First-principles data

MACE-MPA-0 (machine-learned potential) predicts that tetragonal RbLaGe$_2$O$_6$ in P4/mmm, no. 123 has a bulk modulus K of 161 GPa.
MACE-MPA-0 (machine-learned potential) gives monoclinic ScInO$_3$ in Cm, no. 8 a bulk modulus K of 136 GPa.
PBEsol gives cubic ZrCu$_2$Ag in Fm$\bar{3}$m, no. 225 a bulk modulus K of 140 GPa.
r2SCAN predicts that rock salt tin selenide has a bulk modulus K of 54 GPa. Experimentally, SnSe (GeS-type orthorhombic (Phase I), Pnma) has a bulk modulus of 39.8 GPa (powder, 300 K, EOS fit to synchrotron XRD P-V data).